Computed values

We ran PBEsol on nitrogen-site oxygen (next to 3 Ga and 3 Sc) in Sc₃Ga₂N₅ [No. 12] (1 in 15) and found that its unit cell dimension a is 10.30 Å, its b lattice parameter is 3.106 Å, its cell length c is 7.565 Å, its average bond length at the dopant site (6 nearest neighbors) is 2.250 Å and its per-atom volume change ΔV/V_0 is -0.070 %.
When Be₄CuAl [No. 8] (under -4.5% of biaxial strain in the (110) plane) is calculated with PW91, the mean density of states in a window of roughly ±0.4 eV centred on E_F is 0.149 states/eV per atom.
When the cementite-type Pd₃P (0 1 0) surface (11.1 Å film) is calculated with PBEsol, the vacuum work function is 4.55 eV.
When Pt3Rh [Pm-3m] is calculated with PBE, the cell volume per atom is 15.2 Å³/atom.
We ran PBEsol on V₂NbTa₂C₅ [No. 71] and found that its computed band gap is 0.00 eV.
We ran PBE on Ge₄Si [No. 119] and found that its unit cell dimension a is 4.031 Å and its cell length c is 28.52 Å.
We ran PBE0@PBE on the rock-salt LiH (0 0 1) surface (10.1 Å film) and found that its computed band gap is 3.90 eV.
We ran PBEsol on tantalum-site aluminum in TaSi₂C₃ [No. 156] (1 in 4) (remark: doubtful: the average over energy may be far from the value at the Fermi level itself, and can even change the other way) and found that its mean density of states in a window of roughly ±0.4 eV centred on E_F is 0.187 states/eV per atom.
We ran PET-OMAD-S+D3(BJ) (machine-learned potential) on In₂Ga₄Se₃S₃ [No. 8] and found that its lowest Γ-point phonon frequency excluding acoustic modes (imaginary reported as negative) is 47.82 cm^-1.
We ran WC on the GdTl₃ (1 1 1) surface [No. 221] (5.5 Å film) and found that its net magnetization is 1.75 μ_B/atom.
When a neutral Se vacancy (site 1 of 5) in a sheet of Sn3SSe5 (27-atom cell) is calculated with HSEsol (remark: doubtful), the ionization energy is 5.85 eV.
When In₂Sb₂Se₃Te₃ [No. 8] is calculated with PBE+D3(BJ), the heat of formation is -0.27 eV per atom.
We ran PET-OMAD-S (machine-learned potential) on phosphorus-site silicon in In₄AsP₃ [No. 215] (1 in 12) and found that its substitution energy is 1.38 eV.
When CdTe is calculated with PBEsol+D3, the computed smallest direct gap is 0.820 eV. In the lab, it shows a band gap of 1.44 eV (β, 300 K).
We ran PBE on InSb [P3m1] and found that its unit cell dimension a is 4.681 Å and its cell length c is 7.699 Å.
When BaSi₂ [No. 191] is calculated with PET-OMAD-S (machine-learned potential), the cell volume per atom is 24.4 Å³/atom. In experiments on BaSi2 (P6/mmm), the volume is 26.87 Å³/atom (diffraction).
We ran r²SCAN on the (10-10) surface of LiAg3 [P63/mmc] (9.8 Å film) (remark: doubtful) and found that its density of states at the Fermi level is 0.275 states/eV per atom.
We ran PBEsol on wurtzite LiI and found that its unit cell dimension a is 4.516 Å and its cell length c is 7.292 Å. When LiI (P63mc) is measured, a = 4.514, c = 7.311 Å (film, X-ray diffraction).
We ran r²SCAN on the (11-20) surface of Na2PtC2 [P-3m1] (9.1 Å film) and found that its surface energy per unit area is 0.50 J/m².
We ran HSE03 on a 2D slab of Hf₂S₂SeTe and found that its ionization energy is 5.18 eV.
When a 2D slab of FeNbSe₄ [No. 8] (1 layer) is calculated with PBE+D3(BJ), the mean density of states in a window of roughly ±0.2 eV centred on E_F is 0.270 states/eV per atom.
We ran WC on Zr₃Ti [No. 44] (remark: doubtful: it includes the strain energy of another functional's geometry) and found that its mixing energy relative to Zr and Ti in the P63/mmc structure is 42.82 meV per atom.
We ran LDA on a neutral copper vacancy in CuZnO₂ [No. 156] (36-atom cell, from the pure elements) and found that its defect formation enthalpy ΔH_f is 1.75 eV.
When Pt₄SiGe₃ [No. 6] is calculated with PBEsol, the cell volume per atom is 15.9 Å³/atom.
When the In₃Al₂As₂Sb₃ (112̄0) surface [No. 160] (6.7 Å film) is calculated with PBE, the surface energy per unit area is 0.42 J/m².
We ran r²SCAN on Co substituting for Cr in NaLiCr2F8 [Immm] (1 in 6) (remark: doubtful: it includes the strain energy of another functional's geometry) and found that its substitution energy is 3.63 eV.
We ran PBE+rVV10L on the SiC₃ (112̄0) surface [No. 160] (4.2 Å film) (remark: doubtful: it includes the strain energy of another functional's geometry) and found that its surface energy per unit area is 1.95 J/m².
When Ba₄Zr₂SnPbO₁₂ [No. 139] is calculated with PBEsol, the computed band gap is 1.20 eV.
We ran LDA on cobalt-site zinc in CoAl₃ [No. 123] (1 in 8) and found that its mean density of states in a window of roughly ±0.4 eV centred on E_F is 0.481 states/eV per atom.
When W₂AlN [No. 194] is calculated with PET-MAD-S 1.6 (machine-learned potential), the VRH shear modulus G is 148.8 GPa, the E_VRH is 374.5 GPa, the single-crystal elastic constant C11 is 441.4 GPa, the single-crystal elastic constant C12 is 203.5 GPa, the single-crystal elastic constant C13 is 107.8 GPa and the single-crystal elastic constant C33 is 611.8 GPa.
When ScAlB2N4 [Pm] is calculated with PBEsol (remark: doubtful: the cell and its end members may not have kept one structure), the energy of mixing ΔE_mix (reference states: AlBN₂ and ScBN₂, both in space group Pmc21) is 58.80 meV per atom.
We ran PBE on MgZn₂O₃ [No. 44] and found that its unit cell dimension a is 3.278 Å, its b lattice parameter is 9.799 Å and its cell length c is 4.599 Å.